First-principles data

Crystal	Space group	Case	lab value	Method	Remark	Result
rock-salt HfN	-	-	-	GGA-PBE	-	near-Fermi-level density of states (DOS, window half-width ≈ 0.2 eV) 0.301 states/eV per atom; average band velocity magnitude at EF 10.98 10⁵ m/s
Te2P2O9	Cc	+1% uniaxial strain along [100]	-	GGA-PBEsol	-	longest O bond length in the first coordination shell 1.921 Å; avg. transverse strain εT -0.262 %
Ni₅Pd₃Si₈	Pm, #6	-	-	MACE-MPA-0 (machine-learned potential)	-	formation energy from the elements -0.5 eV atom⁻¹
RbCl	Fm-3m	on the lattice of KCl	unstrained RbCl (NaCl type, Fm-3m): band gap = 8.2 eV	PBE+D3(BJ)	-	theoretical bandgap 5.5 eV
hexagonal close-packed Pd	-	-	Pd (Fm-3m): volume = 14.75 Å³/atom (diffraction)	GGA-PBEsol	-	cell volume per atom 15 Å^3/atom
MoS₂	-	two-dimensional crystal, uniaxial strain of +1.5% parallel to the shortest primitive vector	-	HSE	-	theoretical min. direct gap 2.231 eV
MgCa₂H₄P₂O₁₀	P-1, #2	+2% (001) biaxial strain, out-of-plane dimension fixed	-	GGA-PBEsol	-	theoretical bandgap 5.3 eV
SnTiS₃Se	P3m1, #156	-	-	PBE+D3(BJ)	-	cell volume per atom 21 Å^3/atom
FeK₃As₂O₈	C2/c, #15	-	-	PBE+U	-	net magnetic moment μ 0.4 μB per atom
Sc₃BSn	Pm-3m, #221	with the lattice vectors of Sc₃BPb	-	PET-OMat-S (machine-learned potential)	-	bulk elastic modulus 81 GPa
NbRu3O8	Cmmm	-	-	SevenNet-l3i5 (machine-learned potential)	-	formation energy from the elements -1.4 eV atom⁻¹
HfCrN₂	P4/mmm, #123	-	-	DFT-LDA	-	net magnetic moment μ 0.7 μB per atom
Ni₆PtPd	P4/mmm, #123	+1.12% shear deformation between [001] and [110]	-	GGA-PBEsol	-	near-Fermi-level density of states (DOS, window half-width ≈ 0.2 eV) 1.577 states/eV per atom; near-EF spin polarization -68.58 %; maximum local spin moment 0.771 Bohr magnetons; E(ε) − E(0) 0.633 meV per atom; σ_shear 1.561 GPa
AlNbHfC	P-3m1, #164	+1.5% [0001] uniaxial strain	-	r²SCAN	-	cell volume per atom 16 Å^3/atom
Mo₃WS₈	Imm2, #44	-2.25% (010) biaxial strain	-	GFN1-xTB (tight binding)	doubtful: it relaxed to a cell whose proportions differ from the given one's by over 8%	cell volume per atom 17 Å^3/atom
Ba2SrPbHf4O12	I4/mmm	-1.6% uniaxial strain along [100]	-	GGA-PBE	-	cell volume per atom 14 Å^3/atom